First-principles data

Mn3Si in Pm-3m by DFT (PBEsol) => volume 11.1 Å³/atom [experiment: Mn3Si (Fm-3m): volume 11.71 Å³/atom (diffraction)]
Ba3 Nb4 O15 Sr2 in P3m1, No. 156 by HSE06 hybrid DFT => volume 13.9 Å³/atom
Cu2 Ge1 Te3 in Fdd2, No. 43 by PET-OMAD-S (machine-learned potential) => volume 26.4 Å³/atom
C3 Cr1 Nb3 in R3m, No. 160, biaxially strained by +1.5% in the (0001) plane by r2SCAN meta-GGA => volume 11.8 Å³/atom
1:2 ordered perovskite Ba₃CoTa₂O₉ by DFT (PBEsol) => volume 13.3 Å³/atom
KCuBi2O2S2 in P-4m2 by rev-vdW-DF2 => volume 18.8 Å³/atom
Ag1 Li8 in I4/mmm, No. 139 by PET-OMat-S (machine-learned potential) => volume 18.5 Å³/atom
Li2 O3 Si1 in Cmc2₁, No. 36 by PET-MAD-S 1.6+D3(BJ) (machine-learned potential) => volume 9.5 Å³/atom [experiment: volume 9.83 Å³/atom (298 K, diffraction)]
K2 Se1 Sn1 Te1 in P2₁/m, No. 11, +1.5% [010] uniaxial strain by PET-OMAD-S (machine-learned potential) => volume 38.6 Å³/atom
Ga1 In5 P4 Sb2 in Pmm2, No. 25, biaxially strained by -0.8% in the (010) plane by BEEF-vdW => volume 28.6 Å³/atom
Cr1 Pt6 V1 in P4/mmm, No. 123, biaxially strained by -1.5% in the (001) plane by HSE06 hybrid DFT => volume 14.6 Å³/atom
Al4 As1 N1 P2 in P3m1, No. 156 by SG4 => volume 18.1 Å³/atom
Cu2 Ge1 Sb2 Si1 Ti2 in P4̄m2, No. 115 by DFT (PBEsol) => volume 16.4 Å³/atom
Co6 Ge4 Pt1 in P3m1, No. 156, biaxially strained by -1.5% in the (0001) plane by DFT (PBEsol) => volume 12.6 Å³/atom
ordered MgS₀.₆Te₀.₄ in Immm, No. 71 by DFT-LDA => volume 20.6 Å³/atom
Ge1 N4 O2 Sn1 Ti8 in Imm2, No. 44, biaxially strained by -3.6% in the (001) plane by r2SCAN meta-GGA => volume 11.1 Å³/atom
Ge4 S1 Se1 Sn4 Te6 in P1̄, No. 2, biaxially strained by +1.2% in the (001) plane by r2SCAN meta-GGA => volume 28.6 Å³/atom
Ca4 Mg1 Sr1 in P4/mmm, No. 123 by LDA+U => volume 36.8 Å³/atom
Cd1 Ga1 Pt4 Y2 in P3̄m1, No. 164 by OFR2 => volume 19.0 Å³/atom
Ba1 Bi1 Cu1 S3 in P2₁/m, No. 11, -0.75% [010] uniaxial strain by DFT (PBEsol) => volume 24.3 Å³/atom
Hf2 S1 Se5 Sn1 in Cm, No. 8 by rev-vdW-DF2 => volume 25.2 Å³/atom
fcc Ar in Fm3̄m, No. 225 by PET-MAD-S 1.6+D3(BJ) (machine-learned potential) => volume 37.2 Å³/atom
S2 Ta1 in R3̄m, No. 166, pressure: 4 GPa by rev-vdW-DF2 => volume 18.3 Å³/atom [experiment: S2 Ta1 (Fmm2) at ambient pressure: volume 35.06 Å³/atom (diffraction)]
Cd2 Fe1 Hg1 Te4 in Pmm2, No. 25, +2.25% [010] uniaxial strain by HSE06 hybrid DFT => volume 34.1 Å³/atom
Au1 Cu4 Rh1 in Pmmm, No. 47, biaxially strained by +3% in the (001) plane by DFT (PBEsol) => volume 13.2 Å³/atom
Ag6 Cu1 in R3̄m, No. 166, pressure: 10 GPa by DFT (PBEsol) => volume 15.0 Å³/atom
Ge2 V1 in P6₂22, No. 180 by MACE-MPA-0 (machine-learned potential) => volume 14.6 Å³/atom
Fe1 Ir3 Ta4 in I4/mmm, No. 139 by DFT (PBEsol) => volume 15.2 Å³/atom
C₁₈H₁₂CuS₁₂ in P1̄, No. 2, biaxially strained by +0.75% in the (010) plane by HSE06+D3(BJ) => volume 12.3 Å³/atom [experiment: unstrained C18H12CuS12 (P-1): volume 12.90 Å³/atom (293 K, diffraction)]
Au4 Bi1 Sb1 Sn2 in I4̄m2, No. 119 by DFT (PBEsol) => volume 23.2 Å³/atom
Hf3 Se7 Sn2 Te3 in P3m1, No. 156 by r2SCAN+D3(BJ) => volume 27.3 Å³/atom
Hg6 S4 Se1 Te1 in P3m1, No. 156, -2% [112̄0] uniaxial strain by r2SCAN meta-GGA => volume 28.1 Å³/atom